| crystal | space group | theory | incompressibility [GPa] | lab value |
|---|---|---|---|---|
| RbIO3 | R3m | r2SCAN meta-GGA | 26 | - |
| CsNbO<sub>3</sub> | No. 14 | r2SCAN meta-GGA | 44 | - |
| hexagonal Li<sub>2</sub>O<sub>2</sub> | No. 194 | r2SCAN meta-GGA | 81 | bulk modulus = 94.77 GPa (powder, synchrotron XRD in a diamond anvil cell to 57 GPa) |
| Ni<sub>6</sub>Pt<sub>5</sub> | No. 1 | r2SCAN meta-GGA | 216 | - |
| SrMg<sub>2</sub>Zn | No. 63 | r2SCAN meta-GGA | 31 | - |
| TaMo<sub>3</sub>Se<sub>2</sub>S<sub>6</sub> | No. 25 | r²SCAN+rVV10 | 56 | - |
| Rb<sub>2</sub>Pt(H<sub>2</sub>O<sub>2</sub>)(CN)<sub>4</sub> | No. 15 | r2SCAN meta-GGA | 16 | - |
| RuGe<sub>4</sub>P<sub>4</sub> | No. 1 | r2SCAN meta-GGA | 113 | - |